First-principles data

chalcopyrite GaCuSe₂ (I-42d)
functional: r²SCAN
unit-cell parameter a: 5.613 Å
lattice parameter c: 11.09 Å
lab value: a = 5.618 Å

MnCuTlSe₂ (I-4m2)
functional: r²SCAN
remark: not the ground state
unit-cell parameter a: 4.065 Å
lattice parameter c: 14.03 Å